Computed values

We ran PET-OMat-S (machine-learned potential) on V5Ga in Cmmm, no. 65 and found that its Voigt–Reuss–Hill shear modulus is 57.51 GPa, its modulus of elasticity (Hill average) is 154.6 GPa, its ν (Hill average) is 0.344, its longitudinal sound speed in the polycrystalline material is 6.064 km/s, its S-wave velocity of the polycrystalline material is 2.955 km/s and its Debye temperature Θ_D from the average sound velocity is 413.8 K.

We ran PET-OMAD-S (machine-learned potential) on NaPt3B in P6/mmm, no. 191 and found that its ΔE_f is -0.42 eV/atom.

We ran PET-OMat-S (machine-learned potential) on Ca2Os2Ge2C in C2/m, no. 12 and found that its B_0 is 91 GPa.

We ran LDA on Mn2GeTe4 in I-42m, no. 121 and found that its maximum spin magnetic moment on a single atom is 4.253 Bohr magnetons.

When In4Se3S in R3m, no. 160 (-0.5% axial strain in the [11-20] direction) is calculated with rVV10, the E_strain is 0.121 meV atom⁻¹ and the σ_uniaxial (tensile > 0) is -0.255 GPa.

When iridium dinitride in P2_1/c, no. 14 (-0.75% axial strain in the [100] direction) is calculated with PET-OMat-S (machine-learned potential), the E_strain is 1.104 meV atom⁻¹ and the σ_uniaxial (tensile > 0) is -5.049 GPa.

As measured, CuI (F-43m) at ambient pressure has a highest zone-centre phonon of 126 cm⁻¹ (300 K, inelastic neutron scattering). When gamma-CuI in F-43m (at 0.5 GPa) is calculated with LDA (remark: without LO-TO splitting), the highest phonon wavenumber at q = 0 (without LO–TO splitting) is 160 cm⁻¹.

When TiAs2S6 in R3, no. 146 is calculated with r2SCANh+SOC, the calculated smallest direct gap is 2.217 eV.